{"formula": "MgNd5Mn2Al2", "sg": "Cmcm", "xc": "GGA-PBE", "length of lattice vector a [angstrom]": 14.41, "cell parameter along the b axis [angstrom]": 7.013, "unit-cell edge length c [angstrom]": 10.44}
{"formula": "In4Se3S", "sg": "P3m1", "xc": "r2SCAN+D4", "computed electronic band gap [eV]": 0.92}
{"formula": "Pd", "sg": "Fm-3m", "experimental value": "shear modulus = 43 GPa (polycrystal), Young's modulus = 115 GPa, C11 = 227.1 GPa (fcc, 298 K), C12 = 176 GPa (single crystal, 300 K)", "xc": "DFT-LDA", "DOS near EF (about ±0.2 eV) [states/eV per atom]": 2.055, "mean carrier speed at the Fermi energy [10⁵ m/s]": 3.071, "G_VRH [GPa]": 57.32, "VRH-averaged elastic modulus E [GPa]": 158.6, "elastic stiffness constant C11 [GPa]": 272.6, "elastic stiffness constant C12 [GPa]": 204.1}
{"formula": "BiCa4As", "sg": "I4mm, tetragonal", "xc": "r²SCAN", "remark": "doubtful: the gap is so narrow that the bands may be crossed or inverted", "computed electronic band gap [eV]": 0.14}
{"formula": "ZnSiPBi", "sg": "R3m, rhombohedral", "case": "under 1.5 GPa pressure", "xc": "GGA-PBE", "volume [Å³ per atom]": 24.4}
{"formula": "CdMnTe2", "sg": "R3m, rhombohedral", "xc": "GGA-PBE", "remark": "not the ground state", "net magnetic moment μ [μ_B/atom]": 1.25}
{"formula": "MoWS4", "sg": "P-6m2, hexagonal", "case": "uniaxial ε_[11-20] = +3%, ε⊥ = 0", "xc": "GFN1-xTB (tight binding)", "remark": "doubtful: it relaxed to a cell whose proportions differ from the given one's by over 8%", "energy difference ΔE with respect to the unstrained lattice [meV per atom]": 7.935, "uniaxial tensile stress (negative in compression) [GPa]": 4.733}
{"formula": "V2Ag2O3Se3", "sg": "R3, rhombohedral", "case": "under 4 GPa pressure", "xc": "GGA-PBE", "volume [Å³ per atom]": 15.8}
{"formula": "ReMoWS6", "case": "2D sheet, uniaxial strain εyy = -2.4%, y in-plane and ⊥ shortest lattice vector", "xc": "PET-OMat-S (machine-learned potential)", "energy difference ΔE with respect to the unstrained lattice [meV per atom]": 6.192, "uniaxial stress (tension positive) [N/m]": -2.886}
{"formula": "MgZnO2", "sg": "P4/mmm", "case": "-1% uniaxial strain along [100]", "xc": "GGA-PBE", "energy difference ΔE with respect to the unstrained lattice [meV per atom]": 0.742, "uniaxial tensile stress (negative in compression) [GPa]": -2.378}
{"formula": "PbSn2SiO8", "sg": "C2, monoclinic", "xc": "GGA-PBE", "hole eff. mass (directional harmonic avg.) [m0]": 2.430}
{"formula": "Ga12PdEu4", "sg": "Im-3m, cubic", "xc": "PBE+U", "net magnetic moment μ [μ_B/atom]": 0.00}
{"formula": "Cd3HgS3Se", "sg": "P3m1, trigonal", "xc": "LDA (VWN)", "remark": "doubtful: the gap is so narrow that the bands may be inverted", "hole eff. mass (directional harmonic avg.) [m0]": 0.104}
{"formula": "Nb3Ta2N5", "sg": "P-6m2, hexagonal", "case": "under biaxial strain of -1.5% in the (0001) plane", "xc": "GGA-PBE", "length of lattice vector a [angstrom]": 2.913, "unit-cell edge length c [angstrom]": 14.53, "crystallographic density Dx [g/cm³]": 11.06, "mean nearest-neighbour distance [angstrom]": 2.219, "shortest center-to-vertex distance in the Nb coordination polyhedron [angstrom]": 2.221, "longest Nb–neighbour distance in the first coordination sphere [angstrom]": 2.229}
{"formula": "Nb2Ti5N7", "sg": "C2/m, monoclinic", "case": "C2/m chemical order, 48% hetero-pairs", "xc": "PET-OMat-S (machine-learned potential)", "volume [Å³ per atom]": 10.0}
{"formula": "Ti2PbSrO6", "sg": "P4mm, tetragonal", "xc": "GGA-PBE", "remark": "doubtful: it includes the strain energy of another functional's geometry", "heat of formation [eV/atom]": -2.68}
{"formula": "MoWO6", "sg": "Pm, monoclinic", "case": "under biaxial strain of -1% in the (001) plane", "xc": "PBE0@PBE", "computed direct band gap [eV]": 4.391}
{"formula": "lanthanum lutetium oxide (LaLuO3)", "sg": "P3m1, trigonal", "case": "under 16 GPa pressure", "xc": "GGA-PBE", "length of lattice vector a [angstrom]": 3.685, "unit-cell edge length c [angstrom]": 5.625, "crystallographic density Dx [g/cm³]": 9.084, "mean nearest-neighbour distance [angstrom]": 2.227, "shortest center-to-vertex distance in the La coordination polyhedron [angstrom]": 2.280, "longest La–neighbour distance in the first coordination sphere [angstrom]": 2.529}
{"formula": "AuCu3-type ThSn3", "sg": "Pm-3m", "xc": "PET-MAD-S 1.6 (machine-learned potential)", "heat of formation [eV/atom]": -0.45}
{"formula": "Cs2Rb2Cl3Br", "sg": "P4mm", "xc": "GGA-PBE", "remark": "doubtful", "hole eff. mass (directional harmonic avg.) [m0]": 1.900}
{"formula": "cubic aluminum antimonide", "case": "uniaxial ε_[111] = +1%, ε⊥ = 0", "experimental value": "unstrained AlSb (F-43m): hole mass = 0.39 m_e", "xc": "PBE+D3", "hole eff. mass (directional harmonic avg.) [m0]": 0.172}
{"formula": "SrCd2Sb2", "sg": "P-3m1", "experimental value": "a = 4.709, c = 7.822 Å (diffraction)", "xc": "GGA-PBE", "crystallographic density Dx [g/cm³]": 5.884, "mean nearest-neighbour distance [angstrom]": 3.015, "length of lattice vector a [angstrom]": 4.793, "unit-cell edge length c [angstrom]": 7.886, "average Cd-site bond length (4 nearest neighbors) [angstrom]": 2.945}
{"formula": "MoSeTe", "case": "sheet, +2.4% biaxial strain in its plane", "xc": "DFT-LDA", "remark": "doubtful", "hole eff. mass (directional harmonic avg.) [m0]": 0.584}
{"formula": "NiAg2Ge2O6", "sg": "Fdd2, orthorhombic", "xc": "PBE+U", "volume [Å³ per atom]": 14.7}
{"formula": "simple cubic Bi", "sg": "Pm-3m", "case": "at 1 GPa", "experimental value": "Bi (R-3m) at ambient pressure: volume = 35.38 Å³/atom (diffraction)", "xc": "PBE+SOC", "volume [Å³ per atom]": 35.2}
{"formula": "NiPt2IrGe2", "sg": "P-4m2, tetragonal", "xc": "WC", "DOS near EF (about ±0.2 eV) [states/eV per atom]": 0.384}
{"formula": "SnSi2", "sg": "P3m1, trigonal", "case": "lattice parameters set to GeSi2 values", "xc": "GGA-PBEsol", "DOS near EF (about ±0.4 eV) [states/eV per atom]": 0.173}
{"formula": "HfZrTi2O8", "sg": "C222", "xc": "r²SCAN", "computed electronic band gap [eV]": 2.60}
{"formula": "CsH2SbO4", "sg": "P21, monoclinic", "case": "under biaxial strain of -2.25% in the (001) plane", "xc": "revPBE", "CBM effective mass [m0]": 0.73}
{"formula": "copper gallium sulfide (CuGaS2)", "sg": "P3m1, trigonal", "case": "under biaxial strain of -1.5% in the (0001) plane", "experimental value": "unstrained CuGaS2 (I-42d): volume = 18.72 Å³/atom (diffraction)", "xc": "PET-MAD-S 1.6 (machine-learned potential)", "volume [Å³ per atom]": 18.4}
{"formula": "manganese telluride (MnTe)", "sg": "P63/mmc, hexagonal", "case": "[0001]–[1-100] shear strain: +1.5%", "xc": "GGA-PBEsol", "remark": "doubtful", "DOS near EF (about ±0.2 eV) [states/eV per atom]": 0.351}
{"formula": "In2GaAlAs4", "sg": "I-4", "xc": "PBE+D3", "computed electronic band gap [eV]": 0.58}